1. AgBO2 [Cc]: r2SCAN meta-GGA bulk modulus K 25 GPa
2. Tl4PbTe3 [I4/mcm]: r2SCAN+rVV10 ρ 9.05 g/cm3, E_hull (compound itself excluded from the hull) -15 meV/atom, cohesive energy per atom 2.90 eV per atom; vs observed: density 9.07 g/cm³ (tetragonal, experimental density)
3. BaLaO [P4/nmm, no. 129], neutral V_O center: r2SCAN meta-GGA M_tot(with vacancy) − M_tot(pristine) 0.00 μB
4. Sr7Cu8SnO16 [C2, no. 5]: r2SCAN+U ρ 5.92 g/cm3, E_hull (compound itself excluded from the hull) 89 meV/atom, D(EF) 0.12 per eV per atom
5. Nd2ScSi2 [P4/mbm, no. 127]: r2SCAN meta-GGA (remark: 4f levels left out) calculated Eg 0.00 eV
6. MgCd2Te3 [Cc, no. 9]: HSE06 hybrid DFT calculated lowest direct bandgap 2.15 eV, calculated energy gap including spin-orbit interaction 1.86 eV
7. Y2Co15Ga2 [R-3m, no. 166]: r2SCAN meta-GGA elastic shear modulus 62 GPa, Young modulus 164 GPa
8. Sr2Eu2In2N [I41/amd, no. 141]: r2SCAN+rVV10 (remark: the magnetic order is undecided) largest atomic magnetic moment 6.64 μB, energetic preference for ferromagnetism over the lowest-lying alternative ordering -3 meV per magnetic atom
9. Ba3Ta4O12 [Im-3m], (100) surface: r2SCAN meta-GGA surface energy per unit area 1.15 J/m2
10. RuTaO4 [I41md, no. 109], bands: r2scan: constrained RPA (on r2SCAN's bands without spin) constrained-RPA on-site interaction U for the frontier d manifold 2.3 eV, cRPA Hund's coupling J for the frontier d bands 0.29 eV, frontier d-band interaction-to-bandwidth ratio U/W (cRPA) 1.09, energy cost of moving an electron between two ions divided by the hopping broadening of its orbitals 0.85
11. α-NaVO3: GW (G₀W₀@r2SCAN) calculated Eg 5.88 eV; vs observed: band gap 3.1 eV (powder, 295 K, diffuse reflectance)
12. K2NaFeO3 [P-1]: r2SCAN meta-GGA atomic volume 15.9 Å³/atom
13. Ca3Os4Ge4 [I-43m, no. 217]: r2SCAN meta-GGA ΔHf -0.34 eV per atom
14. Ba6ZrO8 [Fm-3m]: evGW0 from r2SCAN evGW0 direct band gap 4.60 eV
15. Zn2SiO4 phase II: HSE06 hybrid DFT atomic volume 11.4 Å³/atom; vs observed: Zn2SiO4 (R-3): volume 12.46 Å³/atom (diffraction)
16. MgNi2Sn [Fm-3m], (331) surface, no spin: r2SCAN meta-GGA WF 4.04 eV